DFT results

| Formula | Symmetry | Case | lab value | Theory | Remark | Result |
|---|---|---|---|---|---|---|
| Sc2AlN3 | P-3m1 | (0001) biaxial strain, ε = -1% | - | HSEsol | - | atomic volume 10.0 Å3/atom |
| CrIr3 | Pm-3m | (110) biaxial strain, ε = +0.75% | - | LDA | - | density of electronic states g(E) within roughly 0.2 eV on either side of the Fermi level 0.750 states/eV per atom; average band velocity magnitude at EF 5.385 10⁵ m/s; spin polarisation in the vicinity of the Fermi level 36.78 %; largest atomic spin magnetic moment 1.402 μ_B; ΔE vs. the undeformed cell 3.676 meV atom⁻¹; average in-plane stress (tensile positive) 5.982 GPa |
| MgSbSe2Br | C2/m | - | - | M06-SX | - | calculated E_gap 2.51 eV |
| Li3AgAu2At6 | P31m | - | - | GGA-PBEsol | - | S-wave velocity of the polycrystalline material 0.795 km/s; Debye temperature ΘD from the average sound velocity 81.69 K |
| LaCuS2 | P3m1 | - | - | GGA-PBEsol | - | static dielectric constant ε0 15.5 |
| Ba2SrS3 | Immm | - | - | r²SCAN | - | atomic volume 31.3 Å3/atom |
| HfW2TiO8 | Imm2 | - | - | SevenNet-0 (machine-learned potential) | - | lowest zone-center optical phonon frequency (negative if imaginary) -199.2 cm-1 |
| NaInH4 | Cmcm | - | - | GGA-PBEsol | - | atomic volume 14.5 Å3/atom |
| Sn2CSi5 | Cmm2 | - | - | HSE | - | calculated E_gap 0.00 eV |
| NbPd | P4/mmm | - | - | r²SCAN | - | density of electronic states g(E) within roughly 0.4 eV on either side of the Fermi level 0.735 states/eV per atom |
| cubic hafnium(IV) nitride | - | uniaxial [110] strain of +3% | - | PET-OMAD-S (machine-learned potential) | - | ΔE vs. the undeformed cell 8.611 meV atom⁻¹; longitudinal stress in uniaxial tension (+) or compression (−) 7.960 GPa |
| LiIn3P2Se2 | P-4m2 | - | - | MACE-MPA-0 (machine-learned potential) | - | atomic volume 26.8 Å3/atom |
| 4H-SiC | P63mc | -1.5% biaxial strain in the (10-10) plane | - | OFR2 | - | ΔE vs. the undeformed cell 8.658 meV atom⁻¹; average in-plane stress (tensile positive) -8.593 GPa |
| BaIn5 | P6/mmm | - | - | GGA-PBEsol | - | density of electronic states g(E) within roughly 0.2 eV on either side of the Fermi level 0.504 states/eV per atom; Drude ħω_p (rms average over x, y and z) 5.317 eV; ħω_p,ab 6.019 eV; c-axis Drude plasma frequency 3.517 eV; orientationally averaged ρλ figure of merit 14.23 10⁻¹⁶ Ω m²; product of resistivity and electron mean free path in the ab plane 11.53 10⁻¹⁶ Ω m² |
| TaNbAgCl12 | P1 | - | - | LDA | doubtful: it includes the strain energy of another functional's geometry | heat of formation -1.28 eV/atom |
| KAgF6 | R-3m | at 1.5 GPa | - | LDA | - | static dielectric constant ε0 5.3 |
| Hf3SnO8 | P2 | - | - | HSE | - | calculated direct gap Eg,dir 5.630 eV |
| WMoRh2 | I4/mmm | - | - | PET-OMAD-S (machine-learned potential) | - | G_VRH 142.0 GPa; polycrystalline Young's modulus (Hill) 361.5 GPa; elastic stiffness coefficient c11 374.4 GPa; elastic stiffness coefficient c12 237.5 GPa; elastic stiffness coefficient c13 177.2 GPa; elastic stiffness coefficient c33 458.1 GPa |
| As2GeO5 | Cmc2_1 | - | - | r²SCAN | doubtful: two programs disagree under PBEsol | atomic volume 14.6 Å3/atom |
| rubidium hydrosulfide (RbHS) | Cmcm | P = 1.5 GPa | - | MS-PBEl | - | atomic volume 25.6 Å3/atom |
| B3N2As | R32 | - | - | TPSS | - | calculated direct gap Eg,dir 1.642 eV |
| HfTiAu | P4/nmm | - | - | GGA-PBEsol | - | elastic stiffness coefficient c33 189.6 GPa; elastic stiffness coefficient c44 76.86 GPa; Poisson's ratio (Hill) 0.324; longitudinal sound velocity vl (polycrystalline) 4.165 km/s; S-wave velocity of the polycrystalline material 2.124 km/s; Debye temperature ΘD from the average sound velocity 269.7 K |
| In4GeS3 | I4/mmm | - | - | PET-OMat-S (machine-learned potential) | - | atomic volume 22.8 Å3/atom |
| MoCrN | P4/nmm | - | - | r²SCAN | - | lowest zone-center optical phonon frequency (negative if imaginary) 124.0 cm-1 |
| PdGa | Pm-3m | - | PdGa (P213): volume 14.68 Å³/atom (295 K, diffraction) | HSE | - | atomic volume 14.7 Å3/atom |
| ScNi2Al | P63/mmc | - | - | MS-B86bl | - | density of electronic states g(E) within roughly 0.2 eV on either side of the Fermi level 0.771 states/eV per atom |
| Ta2NbB6 | P6/mmm | - | - | SevenNet-0 (machine-learned potential) | - | elastic stiffness coefficient c44 68.76 GPa; Poisson's ratio (Hill) 0.357; longitudinal sound velocity vl (polycrystalline) 6.411 km/s; S-wave velocity of the polycrystalline material 3.022 km/s; Debye temperature ΘD from the average sound velocity 481.8 K |
| ordered CdS0.5Se0.5 | P-4m2 | (110) biaxial strain, ε = +3% | - | GLLB-SC | - | calculated E_gap 1.53 eV |
| CuGeF6 | P-1 | (001) biaxial strain, ε = -1.5% | - | SevenNet-0 (machine-learned potential) | - | ΔE vs. the undeformed cell 0.655 meV atom⁻¹; average in-plane stress (tensile positive) -0.576 GPa |
| CaAgCuSi2 | F222 | - | - | HSE | - | density of electronic states g(E) within roughly 0.4 eV on either side of the Fermi level 0.250 states/eV per atom; max. Γ phonon freq. (computed cell) 446.1 cm-1 |
| BaGaSiF | P4/nmm | - | - | r2SCAN+D3(BJ)-ATM+SOC | doubtful | density of electronic states g(E) within roughly 0.2 eV on either side of the Fermi level 0.096 states/eV per atom |
| Ta2Ti2CN3 | P3m1 | - | - | r²SCAN | - | density of electronic states g(E) within roughly 0.2 eV on either side of the Fermi level 0.352 states/eV per atom; spin polarisation in the vicinity of the Fermi level 27.06 %; largest atomic spin magnetic moment 0.572 μ_B |